First-principles data

[AM05+SOC] Sn2Ge5C in Cmm2, +1.6% biaxial strain in the (100) plane, other dimensions held: mean density of states in a window of roughly ±0.2 eV centred on E_F = 0.151 states/eV per atom
[r2SCAN+rVV10] MoSi2-type Ti2Pd in I4/mmm, +1.5% biaxial strain in the (110) plane, other dimensions held: mean density of states in a window of roughly ±0.2 eV centred on E_F = 0.610 states/eV per atom, average Fermi velocity = 4.314 10⁵ m/s
[r2SCAN+D3(BJ)] B2 InY in Pm-3m: mean density of states in a window of roughly ±0.2 eV centred on E_F = 0.456 states/eV per atom, average Fermi velocity = 4.669 10⁵ m/s, direction-averaged Drude plasma frequency = 3.668 eV, directionally averaged resistivity–mean free path product = 23.60 10⁻¹⁶ Ω m²
[HSE] Al4CuAg in R-3m, on the lattice of RuCuAl4: mean density of states in a window of roughly ±0.2 eV centred on E_F = 0.237 states/eV per atom
[GGA-PBEsol] Pd in Fm-3m: mean density of states in a window of roughly ±0.2 eV centred on E_F = 2.200 states/eV per atom, average Fermi velocity = 2.977 10⁵ m/s, direction-averaged Drude plasma frequency = 7.451 eV, directionally averaged resistivity–mean free path product = 4.072 10⁻¹⁶ Ω m² [experiment: plasma energy = 5.46 eV (Drude fit by eye to infrared optical constants)]
[GGA-PBEsol] Sc2AsO2 in I4/mmm: mean density of states in a window of roughly ±0.2 eV centred on E_F = 0.130 states/eV per atom
[LDA] Cu4RhFe in Amm2: mean density of states in a window of roughly ±0.2 eV centred on E_F = 0.675 states/eV per atom, spin polarization ratio near the Fermi energy = -48.96 %, max. atomic spin moment m_s = 2.607 Bohr magnetons
[GGA-PBEsol] ErSi2 in P6/mmm (remark: not the ground state): mean density of states in a window of roughly ±0.2 eV centred on E_F = 2.467 states/eV per atom, average Fermi velocity = 0.961 10⁵ m/s, spin polarization ratio near the Fermi energy = -84.92 %, max. atomic spin moment m_s = 2.433 Bohr magnetons
[GGA-PBEsol] AgCuScY in F-43m: mean density of states in a window of roughly ±0.2 eV centred on E_F = 0.678 states/eV per atom, average Fermi velocity = 4.436 10⁵ m/s, direction-averaged Drude plasma frequency = 4.658 eV, directionally averaged resistivity–mean free path product = 11.79 10⁻¹⁶ Ω m²
[GGA-PBEsol] ordered W0.75Mo0.25 in Ama2 (remark: doubtful): mean density of states in a window of roughly ±0.2 eV centred on E_F = 0.365 states/eV per atom
[PBEsol+SOC] GaBi3O in Pm-3m: mean density of states in a window of roughly ±0.2 eV centred on E_F = 0.432 states/eV per atom
[GGA-PBEsol] Cu4PtNb in F-43m: mean density of states in a window of roughly ±0.2 eV centred on E_F = 0.603 states/eV per atom, Hill shear modulus = 95.40 GPa, modulus of elasticity (Hill average) = 249.1 GPa, elastic stiffness coefficient c11 = 337.0 GPa, elastic stiffness coefficient c12 = 151.3 GPa, elastic stiffness coefficient c44 = 97.12 GPa